Calculated properties

At the PBE0@PBE level, a 2D form of InS shows a calculated smallest valence-to-conduction band gap at the same k-point of 3.446 eV.
According to PET-OMat-S (machine-learned potential), Heusler Co2MnSb (space group Fm-3m) has an average volume per atom of 13.5 Å³/atom.
According to AM05, Ta2PSbS2 (space group Cm, monoclinic) (remark: doubtful: the average over energy may be far from the value at the Fermi level itself, and can even change the other way) has a N(E) within ~0.4 eV of EF of 0.365 states/eV per atom.
At the r²SCAN level, Pt4GeSi3 (space group Pm, monoclinic) (remark: doubtful: it includes the strain energy of another functional's geometry) shows an E_f of -0.63 eV per atom.
According to PBE+D3(BJ), a 2D form of GaS has a cell parameter a of 3.606 Å, an average nearest-neighbour interatomic distance of 2.357 Å and a separation of the outermost nuclei along the surface normal of 4.671 Å.
At the r2SCAN+rVV10 level, Ir2Cu3Ni3 (space group P2/m, monoclinic) ((3+3) SL) shows a magnetic moment of 0.38 μB per atom.
According to PBE, Sc2GaN3 (space group Immm, orthorhombic) has a crystallographic density Dx of 5.085 g cm⁻³, an average nearest-neighbour interatomic distance of 2.190 Å, a cell parameter a of 3.139 Å, a unit cell dimension b of 4.508 Å, a c-axis length of 9.309 Å and an average distance from Ga to its 6 nearest neighbors of 2.205 Å.
At the PBE level, InGaAsP (space group Pmm2, orthorhombic) shows a CBM effective mass of 0.03 m_0.
According to optB86b-vdW, WMoSe2S2 (space group P-6m2, hexagonal) ((2+2) SL) (remark: doubtful) has a harmonic mean of the directional hole effective masses of 0.853 m_0.
According to vdW-DF2, a sheet of YCl has a N(E) within ~0.2 eV of EF of 1.756 states/eV per atom.
At the rSCAN level, Ni2GeSi (space group Pmn21) shows a N(E) within ~0.4 eV of EF of 0.296 states/eV per atom.
At the r²SCAN level, vacancy-ordered double perovskite Cs2SnCl6 shows a cell parameter a of 10.46 Å, a crystallographic density Dx of 3.469 g cm⁻³, an average nearest-neighbour interatomic distance of 2.731 Å and a mean nearest-neighbour distance of Cl of 2.454 Å. In experiments on Cs2SnCl6 (Fm-3m), a = 10.37 Å (K2PtCl6 type (J1_1)).
At the LDA level, a 2D form of GeBiSbSe4 (bilayer, 180° twist, Se on top of Se) (remark: doubtful) shows an electron work function of 4.93 eV.
At the HSE06@PBE level, MoSSe (space group P63mc, hexagonal) shows a calculated energy band gap of 1.12 eV. Experiment gives MoSSe (P3m1) an optical gap of 1.68 eV (film, 1 layer, photoluminescence).
At the PBE level, Sc2TaNbO8 (space group Cmmm) (2 + 2 superlattice) shows a crystallographic density Dx of 5.612 g cm⁻³, an average nearest-neighbour interatomic distance of 2.008 Å, a cell parameter a of 6.704 Å, a unit cell dimension b of 6.925 Å, a c-axis length of 12.54 Å and an average distance from Nb to its 6 nearest neighbors of 2.010 Å.
According to SevenNet-0 (machine-learned potential), TaVC (space group P3m1, trigonal) has an E_f of -0.52 eV per atom.
At the LDA level, AlGaPAs (space group P-4m2, tetragonal) ((4+4) SL) shows an average volume per atom of 21.2 Å³/atom.
At the PBE level, NbW (space group P4/nmm, tetragonal) ((2+2) SL) shows a crystallographic density Dx of 13.52 g cm⁻³, an average nearest-neighbour interatomic distance of 2.786 Å, a cell parameter a of 3.228 Å, a c-axis length of 6.526 Å, an average distance from W to its 8 nearest neighbors of 2.786 Å and an average distance from Nb to its 8 nearest neighbors of 2.825 Å.
According to SevenNet-0+D3(BJ) (machine-learned potential), SiS2-type BeBr2 has an arithmetic mean of the Voigt and Reuss shear moduli of 10.07 GPa, a polycrystalline Young's modulus (Hill) of 25.17 GPa and a Hill-averaged Poisson ratio of 0.250.
At the LDA level, a 2D form of WSeTe (bilayer, parallel stacking, Se over W) shows a calculated energy band gap of 1.00 eV.
According to PBEsol, a 2D form of WTe2 (bilayer, parallel stacking, Te over Te) has a VBM depth below vacuum of 4.68 eV.
According to vdW-DF-cx, a 2D form of Bi2Se2Te (bilayer, parallel stacking, Se over Te) has a VBM depth below vacuum of 5.65 eV.
At the PBEsol level, YGaN2 (space group P3m1, trigonal) shows an average volume per atom of 14.6 Å³/atom.
At the r2SCANh level, Li2Cu2TiS4 (space group Cm, monoclinic) ((2+2) SL) shows a calculated energy band gap of 2.44 eV.
According to r²SCAN, SiGeC6 (space group P-4m2, tetragonal) ((2+2) SL) has a calculated energy band gap of 1.54 eV.
At the MACE-MPA-0 (machine-learned potential) level, Pt2NiPdSi4 (space group Pm, monoclinic) ((2+2) SL) shows an E_f of -0.59 eV per atom.
At the PBE level, Cd2SiGeN4 (space group P3m1, trigonal) ((1+1) SL) shows a calculated energy band gap of 0.00 eV.
According to PBE+D3(BJ), a 2D form of SnS2 has an E_f of -0.45 eV per atom.
According to PET-OMat-S+D3(BJ) (machine-learned potential), a 2D form of Cd2AsI (bilayer, parallel stacking, I over As) has a bilayer E_bind per unit area of 0.190 J m-2.
At the RPBE level, ZrTi2VSi4 (space group Pmmm, orthorhombic) shows an average volume per atom of 15.4 Å³/atom.
At the PBEsol level, a 2D form of CoCl2 (bilayer, 180° twist, Cl above subsurface Cl) shows a magnetic moment of 1.00 μB per atom.
At the PBE level, MnFeCoNi2 (space group Pc, monoclinic) ((2+2) SL) shows an average distance from Fe to its 12 nearest neighbors of 2.546 Å and an average distance from Mn to its 12 nearest neighbors of 2.557 Å.